Compound & Space group & System & Theory & Remark & Result & measured \\
\hline
TaNi$_{4}$Cu & F-43m & iron substitutional on nickel, 1 in 16 & GGA-PBEsol & - & substitution energy 0.47 eV & - \\
LaZnAl & Pnma & neutral antisite aluminum on the zinc sublattice, 24-atom cell, from the pure elements & GGA-PBEsol & - & formation energy 0.03 eV & - \\
Ta$_{5}$Nb$_{2}$MoC$_{8}$ & Pm & - & HISS & - & density of states within about 0.4 eV of the Fermi level 0.503 states/eV per atom & - \\
MnPd$_{4}$Al$_{5}$ & P4/mmm & - & r²SCAN & - & magnetic moment 0.34 μB per atom & - \\
Sc4Zn3Si & R-3m & (10-10) surface, 6.7 Å film & GGA-PBEsol & - & work function 3.58 eV & - \\
Fe$_{5}$Pt$_{4}$Pd (101) surface & P4/mmm & 10.6 Å film & HSE03 & doubtful: it includes the strain energy of another functional's geometry & surface energy 1.91 J/m² & - \\
BiRhBr$_{6}$ & C2 & sheet, 2 layers & HSE06+D3 & - & electron affinity 4.51 eV & - \\
Ba$_{3}$Ti$_{2}$InO$_{9}$ & P-3m1 & neutral barium interstitial, 30-atom cell, from the pure elements & SevenNet-0 (machine-learned potential) & - & formation energy 2.25 eV & - \\
TiTa$_{2}$Mo$_{6}$ & P-31m & - & HSE & - & theoretical band gap 0.00 eV & - \\
SrCuGaSi$_{2}$ & I-4m2 & neutral interstitial carbon, 25-atom cell & GGA-PBEsol & - & density of states within about 0.4 eV of the Fermi level 0.288 states/eV per atom & - \\
LiInP2O7 & P21 & Na substituting for Li, 1 in 6 & optB88-vdW & doubtful: it includes the strain energy of another functional's geometry & substitution energy 0.30 eV & - \\
RhClI$_{2}$ & - & selenium substitutional on iodine in a sheet, 1 in 16 & HSE & - & lattice constant a 6.696 Å; lattice constant b 11.14 Å; height between the outermost atoms 3.157 Å; mean distance from the doped site to its 2 nearest neighbours 2.386 Å; change in area per atom -0.771 % & - \\
Rh$_{6}$SnSb & Fm-3m & neutral missing tin atom, 32-atom cell & GGA-PBEsol & - & density of states within about 0.4 eV of the Fermi level 1.091 states/eV per atom & - \\
In$_{6}$AlAs$_{4}$Sb$_{3}$ & Cm & magnesium substitutional on indium (site 3 of 6), 1 in 18 & MACE-MPA-0 (machine-learned potential) & - & substitution energy -0.51 eV & - \\
Y$_{5}$PdAl$_{4}$ & P4/mmm & neutral missing yttrium atom (site 1 of 3), 40-atom cell, from the pure elements & r²SCAN & - & formation energy 1.46 eV & - \\
dehydroxylated pyrophyllite (Al$_{2}$Si$_{4}$O$_{11}$) & - & sheet, 1 layer & MACE-MPA-0+D3(BJ) (machine-learned potential) & - & cleavage energy 0.23 J/m² & - \\
TmS & Fm-3m & - & PBEsol+SOC & - & largest spin moment on one atom 1.035 μB; largest orbital moment on one atom, in size 1.989 μB & ordered moment = 4 μB (powder, for Tm, 1.7 K, neutron diffraction) \\
BaPdTe (100) surface & I4$_{1}$md & 9.2 Å film & r²SCAN & - & theoretical band gap 0.00 eV & - \\
ScHf$_{4}$Rh$_{5}$ (110) surface & P4/mmm & 9.2 Å film & LDA & - & density of states within about 0.2 eV of the Fermi level 0.607 states/eV per atom & - \\
MgYGe (001) surface & I4/mmm & 7.6 Å film & WC & - & work function 2.85 eV & - \\
ZrAu6Ag & C2/m & neutral Au vacancy (next to 1 Ag, 8 Au and 3 Zr), 32-atom cell, from the pure elements & PET-MAD-S 1.6 (machine-learned potential) & - & formation energy 0.92 eV & - \\
Ca$_{2}$Ag$_{2}$CoO$_{2}$S$_{2}$ & I4/mmm & - & HSE & - & magnetic moment 0.33 μB per atom & - \\
Sc$_{2}$Ni$_{2}$Si (010) surface & C2/c & 10.0 Å film & HSE & - & theoretical band gap 0.00 eV & - \\
Mo3N2 & R-3c & (10-11) surface, 4.2 Å film & r²SCAN & - & surface energy 2.07 J/m² & - \\
In$_{3}$Sn & Pm-3m & neutral interstitial carbon, 32-atom cell & r²SCAN & doubtful & density of states within about 0.4 eV of the Fermi level 0.456 states/eV per atom & - \\
Sc3Pt4In & R-3m & - & vdW-DF3-opt2 & - & theoretical band gap 0.00 eV & - \\
WTiMo2S8 & #156 & neutral W-on-Mo antisite (WMo) (site 2 of 2), cell size N_atoms = 36 & GFN1-xTB (tight binding) & doubtful: it relaxed to a cell whose proportions differ from the given one's by over 8% & density of states within about 0.4 eV of the Fermi level 0.290 states/eV per atom & - \\
A15 Nb3Ge & Pm-3n & Fe substituting for Nb, 1 in 24 & HSE & - & density of states within about 0.4 eV of the Fermi level 0.744 states/eV per atom & - \\
ThSb & - & (110) film, about 11 Å thick & HSE & - & theoretical band gap 0.00 eV & - \\
Zr$_{4}$NiP & P4/mcc & platinum substitutional on nickel, 12.5% Pt & r²SCAN & - & density of states within about 0.4 eV of the Fermi level 0.847 states/eV per atom & - \\
MnPt$_{14}$Pd & P4/mmm & neutral missing platinum atom (site 4 of 5), 32-atom cell & HSE & doubtful & net spin moment of the cell 21.47 μB & - \\
NaLi$_{2}$Au$_{3}$C$_{6}$ & R32 & - & GGA-PBEsol & - & formation energy 0.31 eV per atom & - \\